DFT results

When Rh2CuAl [P4/mmm] is calculated with HSEsol, the calculated band gap E_g is 0.00 eV.
We ran DFT (PBEsol) on Nb₃VC₂P₂ [P3m1] and found that its calculated band gap E_g is 0.00 eV.
We ran hybrid DFT (HSE06) on SiGe3 [R3m] (+3% biaxial strain in the (0001) plane) and found that its calculated band gap E_g is 0.38 eV.
When SOCl2 [P21/m] (at 2 GPa) is calculated with DFT (LDA), the calculated band gap E_g is 2.86 eV.
We ran revM06 on antifluorite Mg₂C and found that its calculated band gap E_g is 2.86 eV.
When La₂Pd₂PBiO₂ [P4mm] (at 10 GPa) is calculated with DFT (r2SCAN), the calculated band gap E_g is 0.00 eV.
We ran r²SCAN+D3(BJ)-ATM+SOC on CuZnLa₂ [Amm2] and found that its calculated band gap E_g is 0.00 eV.
When Ba₄PBiO [I4mm] is calculated with HLE17, the calculated band gap E_g is 1.14 eV.
We ran r²SCAN+rVV10 on GaTa₂C MAX phase [P6₃/mmc] and found that its calculated band gap E_g is 0.00 eV.
When La₂SrO₄ [C2/m] is calculated with HSE06+D3(BJ), the calculated band gap E_g is 3.63 eV.
We ran TASK on In₂Ir₂B [Immm] (at 4.5 GPa) and found that its calculated band gap E_g is 0.00 eV.
We ran optB88-vdW on PtO₂ [Pa3̄] (remark: doubtful: the cell isn't fully relaxed) and found that its calculated band gap E_g is 0.00 eV. When PtO2 (P-3m1) is measured, the band gap is 1.3 eV (film, optical).
When Pt₂TiSe₄Te₂ [P3̄m1] (-2% uniaxial strain along [11-20]) is calculated with rVV10, the calculated band gap E_g is 0.00 eV.
When Sc2CS [R3m] (+1% biaxial strain in the (0001) plane) is calculated with hybrid DFT (HSE06), the calculated band gap E_g is 0.88 eV.
We ran HSEsol on ZrSi₃CGe₃ [Pmm2] and found that its calculated band gap E_g is 0.00 eV.
We ran DFT (r2SCAN) on ZnN₆ [C2] and found that its calculated band gap E_g is 3.97 eV.